First-principles data

Ni4Mn5F18 (P321, no. 150) by HSE06 -> E_f -2.70 eV atom⁻¹
KBaP (F-43m, no. 216) by HSE06 -> computed lowest direct bandgap 2.01 eV
cubic double perovskite Cs2AgFeBr6 by HSE06 -> mass per unit volume 4.64 g/cm^3
LaPtSb (P6_3mc, no. 186) by PBE -> E_f -1.18 eV atom⁻¹
CoFeO2(OH)2 (P2_1/c, no. 14) by r²SCAN -> maximum local magnetic moment 3.78 μ_B, saturation magnetization 0.00 T, energy of the lowest non-ferromagnetic order relative to the ferromagnetic state -173 meV per magnetic atom
CdMnWI7 (C2, no. 5) by r²SCAN+U+rVV10 -> magnetic moment per atom 0.00 μ_B/atom
AgInTe2 (Pna2_1, no. 33) by HSE06 -> computed band-gap energy 1.07 eV; vs measured: AgInTe2 (I-42d): band gap = 1.04 eV
CrSeCl (P3m1, no. 156) by r²SCAN (remark: the magnetic order is undecided) -> maximum local magnetic moment 2.95 μ_B, saturation magnetization 0.51 T, energy of the lowest non-ferromagnetic order relative to the ferromagnetic state 0.0 meV per magnetic atom
BaPdCl6 (R-3m) by r²SCAN+rVV10 -> mass per unit volume 3.79 g/cm^3, decomposition energy ΔEd (compound minus competing phases) 36 meV per atom, energy of cohesion 3.32 eV atom⁻¹
MnCo3 (Pmmn) by r²SCAN -> magnetic moment per atom 2.23 μ_B/atom; vs measured: Co0.75Mn0.25 (alloy, Fm-3m): saturation moment per atom = 0.5 μB (magnetisation)
Th4Pa3Rh3 (P63mc) by r²SCAN -> incompressibility 91 GPa
SrPbP2Se6 (Pc, no. 7) by r²SCAN+rVV10 -> mass per unit volume 5.23 g/cm^3, decomposition energy ΔEd (compound minus competing phases) 1 meV per atom, energy of cohesion 3.61 eV atom⁻¹